Compound & Space group & System & Theory & Result & measured \\
\hline
BrCdI$_{5}$InTl & P1 & - & DFT-HSE06 & ρ$_{calc}$ 5.008 g/cm3; mean NN distance 2.916 Å; unit-cell parameter a 7.500 Å; b 7.489 Å; lattice parameter c 7.727 Å; average bond length from Br to its 2 closest atoms 2.789 Å & - \\
TaSi & P-6m2 & - & DFT-r2SCAN & ρ$_{calc}$ 10.93 g/cm3; mean NN distance 2.650 Å; unit-cell parameter a 3.038 Å; lattice parameter c 3.973 Å; average nearest-neighbor distance at the 12-coordinate Si site 2.844 Å & - \\
AgGa$_{2}$Hf & P4/mmm & - & DFT-r2SCAN & ρ$_{calc}$ 10.30 g/cm3; mean NN distance 2.870 Å; unit-cell parameter a 4.177 Å; lattice parameter c 3.936 Å; average nearest-neighbor distance at the 12-coordinate Hf site 2.898 Å & - \\
Ca$_{3}$LaPd$_{2}$Zn$_{4}$ & C2 & - & DFT-PBEsol & ρ$_{calc}$ 5.687 g/cm3; mean NN distance 2.734 Å; unit-cell parameter a 6.811 Å; b 9.245 Å; lattice parameter c 6.818 Å; conventional-cell β 93.77 deg & - \\
ordered Y$_{2}$S$_{2}$Te$_{0.5}$Se$_{0.5}$ & C2/m & - & DFT-HSE06 & ρ$_{calc}$ 3.966 g/cm3; mean NN distance 2.754 Å; unit-cell parameter a 6.751 Å; b 13.12 Å; lattice parameter c 6.752 Å; conventional-cell β 104.8 deg & - \\
Mo6Sn2O & Fm-3m & - & DFT-r2SCAN & ρ$_{calc}$ 9.813 g/cm3; mean NN distance 2.372 Å; unit-cell parameter a 8.248 Å; average Mo-site bond length (first coordination sphere) 2.216 Å & - \\
AgTi$_{3}$ & P4/mmm & - & DFT-r2SCAN & ρ$_{calc}$ 6.113 g/cm3; mean NN distance 2.865 Å; unit-cell parameter a 2.911 Å; lattice parameter c 8.059 Å; average nearest-neighbor distance at the 12-coordinate Ag site 2.912 Å & a = 4.187, c = 3.95 Å (diffraction) \\
orthorhombic BaAs₂InS₄ & I222, no. 23 & - & DFT-r2SCAN & ρ$_{calc}$ 4.472 g/cm3; mean NN distance 2.602 Å; unit-cell parameter a 7.022 Å; b 7.256 Å; lattice parameter c 7.730 Å; average nearest-neighbor distance at the 2-coordinate As site 2.585 Å & - \\
ZrNi2 & Fd-3m & - & DFT-r2SCAN & ρ$_{calc}$ 8.385 g/cm3; mean NN distance 2.585 Å; unit-cell parameter a 6.914 Å; average nearest-neighbor distance at the 16-coordinate Zr site 2.898 Å & a = 6.902 Å (C15, X-ray diffraction) \\
ZrPt2S3Se3 & Cm & - & r²SCAN+D3(BJ) & ρ$_{calc}$ 7.007 g/cm3; mean NN distance 2.460 Å; unit-cell parameter a 18.16 Å; b 3.648 Å; lattice parameter c 5.829 Å; conventional-cell β 92.18 deg & - \\
InSTe & Cmcm & under an applied pressure of 4.5 GPa & DFT-PBEsol & ρ$_{calc}$ 6.434 g/cm3; dilatation ΔV/V -7.915 % & - \\
strontium aluminosilicate & P$\bar{3}$ & - & DFT-r2SCAN & ρ$_{calc}$ 3.036 g/cm3; mean NN distance 1.707 Å; unit-cell parameter a 5.200 Å; lattice parameter c 7.607 Å; average nearest-neighbor distance at the 6-coordinate Sr site 2.602 Å & c = 7.56 Å (powder XRD); SrAl2Si2O8 (triclinic, P-1): density = 3.12 g/cm³ \\
Al$_{4}$GaNi & P4/mmm & - & DFT-r2SCAN & ρ$_{calc}$ 3.990 g/cm3; mean NN distance 2.463 Å; unit-cell parameter a 4.047 Å; lattice parameter c 6.006 Å; average nearest-neighbor distance at the 8-coordinate Ga site 2.613 Å & - \\
AsSb3Se4Te2 & Pm & - & r²SCAN+D3(BJ) & ρ$_{calc}$ 5.947 g/cm3; mean NN distance 2.709 Å; unit-cell parameter a 7.111 Å; b 4.029 Å; lattice parameter c 10.12 Å; conventional-cell β 103.1 deg & - \\
CNbTaTe$_{2}$ & C2/m & - & r²SCAN+D3(BJ) & ρ$_{calc}$ 9.001 g/cm3; mean NN distance 2.475 Å; unit-cell parameter a 19.91 Å; b 3.410 Å; lattice parameter c 5.911 Å; conventional-cell β 95.66 deg & - \\
Pb$_{2}$SeSn$_{3}$Te$_{4}$ & C2/m & - & DFT-r2SCAN & ρ$_{calc}$ 7.003 g/cm3; mean NN distance 3.128 Å; unit-cell parameter a 14.93 Å; b 4.504 Å; lattice parameter c 11.02 Å; conventional-cell β 119.5 deg & - \\
AsB$_{2}$Cs$_{6}$P$_{3}$ & P1 & - & DFT-r2SCAN & ρ$_{calc}$ 3.603 g/cm3; mean NN distance 2.627 Å; unit-cell parameter a 6.963 Å; b 6.971 Å; lattice parameter c 9.974 Å; average nearest-neighbor distance at the 9-coordinate Cs site 3.783 Å & - \\
Ta2Rh3Au & Pm & - & DFT-r2SCAN & ρ$_{calc}$ 15.41 g/cm3; mean NN distance 2.661 Å; average bond length from Rh to its 12 closest atoms 2.786 Å; average bond length from Au to its 12 closest atoms 2.839 Å & - \\
BaSrCaFeSe6 & F-43m & - & DFT-r2SCAN & ρ$_{calc}$ 4.805 g/cm3; mean NN distance 2.694 Å; unit-cell parameter a 10.32 Å; average Se-site bond length (first coordination sphere) 2.413 Å & - \\
ordered InP$_{0.25}$As$_{0.5}$Sb$_{0.25}$ & I$\bar{4}$2m & - & DFT-r2SCAN & ρ$_{calc}$ 5.396 g/cm3; mean NN distance 2.621 Å; unit-cell parameter a 6.175 Å; lattice parameter c 12.30 Å; average nearest-neighbor distance at the 4-coordinate In site 2.673 Å & - \\
Ge$_{2}$O$_{6}$Sn & Ima2 & - & DFT-r2SCAN & ρ$_{calc}$ 4.575 g/cm3; mean NN distance 1.776 Å; unit-cell parameter a 10.14 Å; b 4.111 Å; lattice parameter c 12.53 Å; average nearest-neighbor distance at the 4-coordinate Ge site 1.761 Å & - \\
stannic sulfide & Fd$\bar{3}$m & - & DFT-r2SCAN & ρ$_{calc}$ 4.278 g/cm3; mean NN distance 2.577 Å; unit-cell parameter a 10.43 Å; average nearest-neighbor distance at the 6-coordinate Sn site 2.577 Å & SnS2 (hexagonal, P-3m1): density = 4.5 g/cm³ \\
RbHgBiBrCl5 & P1 & - & DFT-r2SCAN & ρ$_{calc}$ 3.950 g/cm3; mean NN distance 2.699 Å; unit-cell parameter a 7.067 Å; b 7.091 Å; lattice parameter c 7.200 Å; average bond length from Br to its 2 closest atoms 2.811 Å & - \\
SnAg4In3 & P-6m2 & - & DFT-r2SCAN & ρ$_{calc}$ 8.642 g/cm3; mean NN distance 2.940 Å; unit-cell parameter a 3.216 Å; lattice parameter c 19.19 Å; average nearest-neighbor distance at the 12-coordinate Sn site 3.114 Å & - \\
Hf$_{2}$S$_{2}$Se$_{4}$Zr & C2 & - & r²SCAN+rVV10 & ρ$_{calc}$ 6.226 g/cm3; mean NN distance 2.598 Å; unit-cell parameter a 6.447 Å; b 11.17 Å; lattice parameter c 6.134 Å; conventional-cell β 90.59 deg & - \\
SiZn$_{2}$ & P$\bar{3}$m1 & - & DFT-r2SCAN & ρ$_{calc}$ 6.094 g/cm3; mean NN distance 2.695 Å; unit-cell parameter a 2.695 Å; lattice parameter c 6.879 Å; average nearest-neighbor distance at the 12-coordinate Si site 2.735 Å & - \\
La3AuN3 & P4/mmm & - & DFT-r2SCAN & ρ$_{calc}$ 8.425 g/cm3; mean NN distance 2.344 Å; unit-cell parameter a 3.767 Å; lattice parameter c 9.107 Å; average nearest-neighbor distance at the 2-coordinate Au site 2.093 Å & - \\
MgScY$_{2}$ & P4mm & - & DFT-r2SCAN & ρ$_{calc}$ 3.597 g/cm3; mean NN distance 3.231 Å; unit-cell parameter a 3.614 Å; lattice parameter c 8.733 Å; average nearest-neighbor distance at the 12-coordinate Mg site 3.340 Å & - \\
CPt$_{3}$ & R$\bar{3}$c & - & DFT-r2SCAN & ρ$_{calc}$ 18.39 g/cm3; mean NN distance 2.104 Å; unit-cell parameter a 5.193 Å; lattice parameter c 13.85 Å; average nearest-neighbor distance at the 2-coordinate Pt site 2.104 Å & - \\
La$_{3}$OZn & Pm$\bar{3}$m & - & DFT-r2SCAN & ρ$_{calc}$ 6.532 g/cm3; mean NN distance 2.719 Å; unit-cell parameter a 5.022 Å; average nearest-neighbor distance at the 12-coordinate Zn site 3.551 Å & - \\
ordered Al$_{0.25}$In$_{0.75}$Se$_{2}$ & Cm & - & r²SCAN+D3(BJ) & ρ$_{calc}$ 5.509 g/cm3; mean NN distance 2.515 Å; unit-cell parameter a 22.47 Å; b 3.837 Å; lattice parameter c 7.153 Å; conventional-cell β 101.3 deg & - \\
C$_{3}$NTi$_{3}$W & R3m & - & DFT-r2SCAN & ρ$_{calc}$ 7.829 g/cm3; mean NN distance 2.147 Å; unit-cell parameter a 3.044 Å; lattice parameter c 29.92 Å; average nearest-neighbor distance at the 6-coordinate W site 2.165 Å & - \\